[G0W0@HSE06] YRhW3O12 [R-3], start: HSE06: least direct gap by G0W0 from HSE06 = 5.00 eV, excess of the least direct gap over the band gap by G0W0 from HSE06 = 0.02 eV
[r2SCAN+U] LiMnO2 [P21/c]: largest atomic moment = 3.31 μB, magnetisation = 0.00 T, lead of parallel spins over the best other order = -22.3 meV per magnetic atom [observed: LiMnO2 (Pmmn): ordered moment = 3.69 μB (for Mn, at 11 K, by neutron diffraction, on a powder)]
[r2SCAN] Cu6In [Imma, #74]: volume = 13.1 Å³ per atom
[r2SCAN+U] DyV8O12 [Imm2, #44]: shear modulus = 47 GPa, Young's modulus = 129 GPa
[r2SCAN+U] Cu8Cr4Ge7O24 [P-3m1, #164]: volume = 10.3 Å³ per atom
[r2SCAN] MgBe8C3N2 [P-3m1, #164]: density = 2.70 g/cm³, energy above competing phases = 9 meV/atom, cohesive energy = 5.22 eV/atom
[r2SCAN] BaSiAs2S6 [P2_1, #4], spin polarisation off: density = 3.02 g/cm³, cohesive energy = 3.82 eV/atom
[r2SCAN] La2Re2O7 [Fd-3m], (211) surface: surface energy = 1.14 J/m²
[r2SCAN] antimony tetroxide (SbO2) [C2, #5]: density = 5.54 g/cm³, energy above competing phases = 171 meV/atom, cohesive energy = 4.07 eV/atom [observed: SbO2 (cervantite, Pna21): density = 6.5 g/cm³; SbO2 (phase not stated): cohesive energy = 4.1853 eV per atom (0 K)]
[optB86b-vdW] Ra5Pb2Te4 [R-3m, #166]: volume = 44.5 Å³ per atom
[r2SCAN] Mn2NiZn [Fm-3m, #225]: density = 7.39 g/cm³, energy above competing phases = 16 meV/atom, cohesive energy = 3.33 eV/atom, states at Fermi level = 0.43 per eV per atom
[r2SCAN] BaMn2O4 [I4_1/a, #88]: bulk modulus = 111 GPa